SG4 predicts that CaSr3S2O2 (space group P4/mmm) has a calculated electronic band gap of 2.1 eV.
r²SCANh gives HgCd3STe3 (space group Pm) (external pressure of 6 GPa) a calculated electronic band gap of 1.2 eV.
HISS predicts that Ag2SiS3 (space group C2/c) has a calculated electronic band gap of 2.5 eV.
GW (G₀W₀@PBE) gives Ga4CdP4Se (space group R3m) (uniaxial [0001] strain of -1%) a calculated electronic band gap of 2.1 eV.
rMS-RPBEl gives HgGaAlTe2Se2 (space group C2) a calculated electronic band gap of 1.3 eV.
hybrid DFT (HSE06) gives AgCuLa2Ge2 (space group P-6m2) a calculated electronic band gap of 0.0 eV.
B1WC predicts that BaThRbCsS4 (space group P2/m) has a calculated electronic band gap of 3.2 eV.
WC predicts that TaAs (space group I41md) (+1.5% shear deformation between [001] and [110]) has a calculated electronic band gap of 0.0 eV.
hybrid DFT (HSE06) gives Sn2ZnY (space group P4/nmm) a calculated electronic band gap of 0.0 eV.
DFT (LDA) gives Si5C3 (space group R3m) (uniaxial [0001] strain of -2%) a calculated electronic band gap of 0.0 eV.
hybrid DFT (HSE06) gives CaCu5-type Pt5Sr ((10-10) in-plane biaxial strain of -2.4%) a calculated electronic band gap of 0.0 eV.
hybrid DFT (HSE06) predicts that LiSrP (space group P-6m2) (-2.4% biaxial strain in the (11-20) plane) has a calculated electronic band gap of 1.4 eV.
As measured, Mg0.25Zn0.75O (alloy, wurtzite, P63mc) has a band gap of 3.8 eV (film, 300 K, optical absorption). N12-SX gives Zn3MgO4 (space group R-3m) (external pressure of 4 GPa) a calculated electronic band gap of 3.5 eV.
AM05 gives SbGa2Al2N5 (space group R3m) a calculated electronic band gap of 0.0 eV.
M06-HF predicts that Zn8S5Te3 (space group P3m1) has a calculated electronic band gap of 6.3 eV.
HSE03+SOC predicts that Ru3VB (space group Pm-3m) has a calculated electronic band gap of 0.0 eV.
optB88-vdW predicts that HgAt2 (space group Cmc21) has a calculated electronic band gap of 1.2 eV.
Experiment gives CoPt (phase not stated) a band gap of 0 eV (metallic, no gap). HSEsol predicts that CoPt (space group Pmma) (remark: not the ground state) has a calculated electronic band gap of 0.0 eV.
hybrid DFT (HSE06) gives WYN3 (space group R3c) (uniaxial [11-20] strain of -3%) a calculated electronic band gap of 2.2 eV.
Measurements on unstrained Mg2Si (antifluorite, Fm-3m) find a band gap of 0.77 eV (0 K, indirect). r²SCAN0 gives Mg2Si (space group Fm-3m) (+2% biaxial strain in the (111) plane) a calculated electronic band gap of 1.2 eV.
hybrid DFT (HSE06) gives Cs2CdSnBr6 (space group Fm-3m) a calculated electronic band gap of 1.9 eV.
optPBE-vdW predicts that TiZr2HfO8 (space group P-42m) ((100) in-plane biaxial strain of -0.5%) has a calculated electronic band gap of 3.3 eV.
hybrid DFT (HSE06) gives AlZnAsSe (space group R3m) a calculated electronic band gap of 2.4 eV.
PBEsol+SOC gives NiRhF6 (space group R-3) a calculated electronic band gap of 0.0 eV.
DFT-PBEsol predicts that Ti2CO (space group R3m) has a calculated electronic band gap of 0.0 eV.
DFT (LDA) gives Pt4SeS3 (space group I-42m) a calculated electronic band gap of 0.4 eV.
DFT-PBEsol predicts that Ti2Au2In3Ga (space group Fmmm) has a calculated electronic band gap of 0.0 eV.
DFT-PBEsol predicts that Sr2CaZn2P4 (space group C2/m) has a calculated electronic band gap of 0.0 eV.
SCAN gives AuCl (space group I41/amd) ((001) in-plane biaxial strain of -1.5%) a calculated electronic band gap of 1.8 eV.
hybrid DFT (HSE06) predicts that Al6PAs2Sb3 (space group P3m1) ((0001) in-plane biaxial strain of -0.75%) has a calculated electronic band gap of 1.0 eV.
In the lab, BeSe (F-43m) shows a band gap of 4.2 eV. TASK predicts that B3 BeSe has a calculated electronic band gap of 4.0 eV.
hybrid DFT (HSE06) gives HgMn2Mg3Se6 (space group P3m1) (lattice fixed to that of Mg3Mn2HgS6) a calculated electronic band gap of 1.8 eV.